Computed values

With WC, we obtain for BaPbH6 (space group R-3m, no. 166) (remark: without LO-TO splitting) a highest-frequency Γ mode without LO–TO splitting of 1369 cm-1.

Calculations on SiGe (space group Ama2, no. 40) (ε_[100] = +1.6%, uniaxial) with GFN1-xTB (tight binding) (remark: without LO-TO splitting) yield a highest-frequency Γ mode without LO–TO splitting of 417 cm-1. In experiments on Si0.5Ge0.5 (diamond-type random alloy, Fd-3m), the highest zone-centre phonon is 490 cm⁻¹ (film, 300 K, Raman scattering).

Calculations on zinc-blende ZnS (space group F-43m) with PET-OMat-S+D3(BJ) (machine-learned potential) (remark: without LO-TO splitting) yield a highest-frequency Γ mode without LO–TO splitting of 277 cm-1. In the lab, it shows a highest zone-centre phonon of 276.9 cm⁻¹ (inelastic neutron scattering at room temperature).

Calculations on α-zirconium with PET-OMat-S (machine-learned potential) (remark: without LO-TO splitting) yield a highest-frequency Γ mode without LO–TO splitting of 137 cm-1.

With SevenNet-0+D3(BJ) (machine-learned potential), we obtain for Ga8Se5S3 (space group P3m1, no. 156) (remark: without LO-TO splitting) a highest-frequency Γ mode without LO–TO splitting of 307 cm-1.

With SevenNet-0 (machine-learned potential), we obtain for FeCoF4 (space group Cmmm, no. 65) (remark: without LO-TO splitting) a highest-frequency Γ mode without LO–TO splitting of 454 cm-1.

With r²SCAN, we obtain for cubic Laves phase LuAl2 (space group Fd-3m, no. 227) (remark: without LO-TO splitting) a highest-frequency Γ mode without LO–TO splitting of 431 cm-1.

Calculations on Fe2PtNi5 (space group P4/mmm, no. 123) with PET-OMat-S (machine-learned potential) (remark: without LO-TO splitting) yield a highest-frequency Γ mode without LO–TO splitting of 267 cm-1.

With LDA, we obtain for Sn3SiC4 (space group P-43m, no. 215) (under biaxial strain of +1.6% in the (001) plane) (remark: without LO-TO splitting) a highest-frequency Γ mode without LO–TO splitting of 688 cm-1.

Calculations on Ba2ZrSnO6 (space group P4/mmm, no. 123) with SevenNet-0 (machine-learned potential) (remark: without LO-TO splitting) yield a highest-frequency Γ mode without LO–TO splitting of 708 cm-1.

Calculations on LiAg2 (space group P-3m1, no. 164) with r²SCAN (remark: without LO-TO splitting) yield a highest-frequency Γ mode without LO–TO splitting of 341 cm-1.

With MACE-MPA-0 (machine-learned potential), we obtain for KSrNb2O6 (space group P4/mmm, no. 123) (remark: without LO-TO splitting) a highest-frequency Γ mode without LO–TO splitting of 625 cm-1.